Calculated properties

Cd3Zn5S4Se4 [P1]
functional: PBEsol+D3
calculated largest energy gap near the Fermi level: 1.108 eV
calculated energy separation between the highest filled and lowest empty states: 1.108 eV

HfTiZr2O8 [I-42m]
functional: HSEsol
calculated largest energy gap near the Fermi level: 5.067 eV
calculated energy separation between the highest filled and lowest empty states: 5.067 eV

GeSi2 [C2/m], under -3% of biaxial strain in the (001) plane ({311} on the underlying cubic axes)
functional: HSE06@PBE
calculated largest energy gap near the Fermi level: 0.709 eV
calculated energy separation between the highest filled and lowest empty states: 0.709 eV

4H-tin(IV) sulfide, point defect P_{S} (site 2 of 2), sublattice concentration 1/16
functional: PBE+D3(BJ)
remark: doubtful
calculated largest energy gap near the Fermi level: 0.332 eV
measured: undoped SnS2 (4-layer polytype, P63mc): band gap = 2.22 eV (optical absorption)

antimony triselenide (Sb2Se3) [Pnma], point defect P_{Se} (2-fold site), sublattice concentration 1/24
functional: PBE+D3(BJ)
calculated largest energy gap near the Fermi level: 0.658 eV
calculated energy separation between the highest filled and lowest empty states: 0.000 eV
measured: undoped Sb2Se3 (orthorhombic, Pnma): band gap = 1.2 eV (0 K, approximate)

SnSi5C6 [P3m1], point defect P_{C} (site 6 of 6), sublattice concentration 1/24
functional: HSEsol
calculated largest energy gap near the Fermi level: 0.661 eV
calculated energy separation between the highest filled and lowest empty states: 0.000 eV

Mo2SSe2Te [P3m1], point defect V_{Se}^{0} (site 1 of 2), supercell size: 24 atoms
functional: HSEsol
calculated largest energy gap near the Fermi level: 0.365 eV
calculated energy separation between the highest filled and lowest empty states: 0.365 eV
net spin magnetic moment per cell: 0.010 Bohr magnetons
maximum atom-resolved spin moment: 0.008 Bohr magnetons

Mg2TiGeO6 [R3], neutral Ge interstitial, 40-atom cell
functional: HSE03
remark: doubtful
calculated largest energy gap near the Fermi level: 2.583 eV

TiSi5C6 [P3m1]
functional: HSEsol
calculated largest energy gap near the Fermi level: 1.477 eV
calculated energy separation between the highest filled and lowest empty states: 1.477 eV

Ga5AlN6 [R3], point defect C_{N} (site 2 of 4), sublattice concentration 1/24
functional: r2SCAN
calculated largest energy gap near the Fermi level: 2.391 eV
calculated energy separation between the highest filled and lowest empty states: 0.000 eV

Pb8SSe3Te4 [C2/m], Bi substituting for Te (site 2 of 2), 12.5% Bi
functional: r2SCAN
calculated largest energy gap near the Fermi level: 0.598 eV
calculated energy separation between the highest filled and lowest empty states: 0.000 eV

potassium tetrafluoroaurate (KAuF4) [I4/mcm], point defect Se_{F}, sublattice concentration 1/16
functional: PBEsol
calculated largest energy gap near the Fermi level: 0.539 eV
calculated energy separation between the highest filled and lowest empty states: 0.294 eV

SrCaSi [Pnma], As substituting for Si, 25% As
functional: B3LYP
calculated largest energy gap near the Fermi level: 0.961 eV
calculated energy separation between the highest filled and lowest empty states: 0.000 eV

Na3LiI4 [P-43m]
functional: HSE06@PBE
calculated largest energy gap near the Fermi level: 4.814 eV
calculated energy separation between the highest filled and lowest empty states: 4.814 eV

21R-silicon carbide, point defect Ga_{Si} (site 1 of 7), 4.76% Ga-doped
functional: WC
calculated largest energy gap near the Fermi level: 1.316 eV
calculated energy separation between the highest filled and lowest empty states: 0.000 eV
measured: undoped SiC (21R, R3m): band gap = 2.85 eV (indirect, exciton energy gap, free-exciton binding energy not added, low temperature, optical absorption and luminescence)

PAsO4 [Pnma], point defect Si_{P}, sublattice concentration 1/8
functional: r2SCAN+rVV10
calculated largest energy gap near the Fermi level: 4.565 eV
calculated energy separation between the highest filled and lowest empty states: 0.827 eV

stishovite (silicon dioxide) [P42/mnm], point defect N_{O}, 25% N-doped
functional: LDA
remark: doubtful: the moment doesn't fit the electron count, so bands are partly filled on this k-mesh
calculated largest energy gap near the Fermi level: 4.124 eV
calculated energy separation between the highest filled and lowest empty states: 0.000 eV
measured: undoped SiO2 (P42/mnm): optical gap = 8.75 eV (single crystal, 290 K, optical absorption threshold)

Sb2SSeI2 [Pmn21], point defect Sb_{I}^{0} (site 2 of 2), supercell size: 24 atoms
functional: HSE06@PBE
calculated largest energy gap near the Fermi level: 0.986 eV
calculated energy separation between the highest filled and lowest empty states: 0.986 eV

Al2PAs [R3m], point defect Ge_{Al} (next to 1 As and 3 P), biaxially strained by +4.5% in the (0001) plane ({111} in cubic notation), substituted fraction 1/14
functional: BLYP
calculated largest energy gap near the Fermi level: 0.735 eV
calculated energy separation between the highest filled and lowest empty states: 0.000 eV

WMoTe2SSe [P1]
functional: HSE06@PBE
calculated largest energy gap near the Fermi level: 1.097 eV
calculated energy separation between the highest filled and lowest empty states: 1.097 eV

Ga2Al2SbAs3 [C2], Zn substituting for Al (next to 4 As), 1 in 12
functional: r2SCAN
calculated largest energy gap near the Fermi level: 0.734 eV
calculated energy separation between the highest filled and lowest empty states: 0.000 eV

Mo2SSe3 [P3m1], neutral S interstitial, 24-atom cell
functional: rVV10
calculated largest energy gap near the Fermi level: 0.310 eV
calculated energy separation between the highest filled and lowest empty states: 0.310 eV

matlockite-type BaFCl [P4/nmm]
functional: PBEsol
calculated largest energy gap near the Fermi level: 5.295 eV
calculated energy separation between the highest filled and lowest empty states: 5.295 eV

molybdenum diselenide (MoSe2), 2D form
functional: PW91
calculated largest energy gap near the Fermi level: 1.449 eV
calculated energy separation between the highest filled and lowest empty states: 1.449 eV

Zn6STe5 [P-4m2]
functional: r2SCAN
calculated largest energy gap near the Fermi level: 1.644 eV
calculated energy separation between the highest filled and lowest empty states: 1.644 eV

CuAlTi2O6 [R3]
functional: AM05
calculated largest energy gap near the Fermi level: 1.113 eV
calculated energy separation between the highest filled and lowest empty states: 1.113 eV

ScAl3O6 [R3]
functional: HSE06
calculated largest energy gap near the Fermi level: 7.118 eV
calculated energy separation between the highest filled and lowest empty states: 7.118 eV

lithium zinc nitride (LiZnN) [F-43m], point defect Cd_{Li}, sublattice concentration 1/16
functional: PBEsol
calculated largest energy gap near the Fermi level: 0.296 eV
calculated energy separation between the highest filled and lowest empty states: 0.000 eV
measured: undoped LiZnN (F-43m): band gap = 1.91 eV (at an unstated temperature)

boron phosphide (BP) [Imm2], point defect V_{P}^{0}, 32-atom supercell at -1.2% (110) epitaxial strain
functional: HSE06
calculated largest energy gap near the Fermi level: 1.132 eV
calculated energy separation between the highest filled and lowest empty states: 0.000 eV
net spin magnetic moment per cell: 1 Bohr magnetons
maximum atom-resolved spin moment: 0.192 Bohr magnetons
measured: undoped BP (F-43m): band gap = 2.0 eV (300 K)

In3Al2As5 [Cm]
functional: PBE0@PBE
calculated largest energy gap near the Fermi level: 1.699 eV
calculated energy separation between the highest filled and lowest empty states: 1.699 eV

cubic barium fluoride [Fm-3m], point defect Cs_{Ba}, 12.5% Cs-doped
functional: BLYP
calculated largest energy gap near the Fermi level: 6.608 eV
calculated energy separation between the highest filled and lowest empty states: 0.000 eV
measured: undoped BaF2 (cubic fluorite, Fm-3m): band gap = 11.0 eV

Bi2GeO5 [Cmc21], neutral Bi vacancy, 32-atom cell
functional: HSE06
calculated largest energy gap near the Fermi level: 2.357 eV
calculated energy separation between the highest filled and lowest empty states: 0.841 eV
net spin magnetic moment per cell: 1 Bohr magnetons
maximum atom-resolved spin moment: 0.133 Bohr magnetons
measured: Bi2GeO5 (orthorhombic, Cmc21): optical gap = 3.35 eV (powder, nanostructure, from absorption edge near 370 nm, nanosheet microflowers, UV-vis diffuse reflectance)